{"compound": "RhRuAl2", "space_group": "Fm-3m", "method": "BEEF-vdW", "remark": "without LO-TO splitting", "highest zone-center phonon frequency [cm-1]": 331}
{"compound": "wurtzite BeS", "space_group": "P63mc", "system": "+0.75% biaxial strain in the (11-20) plane", "method": "DFT-PBEsol", "remark": "without LO-TO splitting", "highest zone-center phonon frequency [cm-1]": 601}
{"compound": "CdSiN2", "space_group": "No. 122", "system": "-2.4% biaxial strain in the (001) plane", "method": "DFT-r2SCAN", "remark": "without LO-TO splitting", "highest zone-center phonon frequency [cm-1]": 934}
{"compound": "MgCd2HgTe4", "space_group": "Pm", "system": "at 6 GPa", "method": "DFT-PBEsol", "remark": "without LO-TO splitting", "highest zone-center phonon frequency [cm-1]": 299}
{"compound": "Sc3AgAl2", "space_group": "P4/mmm", "method": "DFT-HSE06", "remark": "without LO-TO splitting", "highest zone-center phonon frequency [cm-1]": 287}
{"compound": "YNaOS", "space_group": "No. 166", "system": "on the lattice of YAgOS", "method": "SevenNet-l3i5 (machine-learned potential)", "remark": "without LO-TO splitting", "highest zone-center phonon frequency [cm-1]": 541}
{"compound": "NaCl-type strontia", "system": "-1.6% uniaxial strain along [111]", "experiment": "unstrained SrO (Fm-3m): highest zone-centre phonon 224 cm⁻¹", "method": "r2SCAN+D4", "remark": "without LO-TO splitting", "highest zone-center phonon frequency [cm-1]": 222}
{"compound": "rock-salt indium(III) nitride", "system": "-2.4% biaxial strain in the (110) plane, other dimensions held", "experiment": "InN (F-43m): highest zone-centre phonon 457 cm⁻¹ (film, Raman scattering)", "method": "DFT-HSE06", "remark": "without LO-TO splitting", "highest zone-center phonon frequency [cm-1]": 365}
{"compound": "Ti2ZnSn", "space_group": "No. 119", "method": "PET-OMat-S (machine-learned potential)", "remark": "without LO-TO splitting", "highest zone-center phonon frequency [cm-1]": 263}
{"compound": "Hf3O", "space_group": "No. 167", "method": "DFT-HSE06", "remark": "without LO-TO splitting", "highest zone-center phonon frequency [cm-1]": 453}
{"compound": "TiAgGa2", "space_group": "No. 123", "system": "on the lattice of ZrAgGa2", "method": "DFT-r2SCAN", "remark": "without LO-TO splitting", "highest zone-center phonon frequency [cm-1]": 204}
{"compound": "omega-Nb", "space_group": "P6/mmm", "system": "+3% uniaxial strain along [1-100], other dimensions held", "method": "DFT-r2SCAN", "remark": "without LO-TO splitting", "highest zone-center phonon frequency [cm-1]": 186}
{"compound": "PdAg2I6", "space_group": "No. 162", "method": "WC", "remark": "without LO-TO splitting", "highest zone-center phonon frequency [cm-1]": 155}
{"compound": "Rb2Li2ThO4", "space_group": "No. 12", "method": "r2SCAN+D4", "remark": "without LO-TO splitting", "highest zone-center phonon frequency [cm-1]": 571}
{"compound": "TiPdNiGa", "space_group": "No. 216", "method": "DFT (LDA)", "remark": "without LO-TO splitting", "highest zone-center phonon frequency [cm-1]": 233}
{"compound": "Ag2HgSiO4", "space_group": "No. 31", "method": "DFT-r2SCAN", "remark": "without LO-TO splitting", "highest zone-center phonon frequency [cm-1]": 883}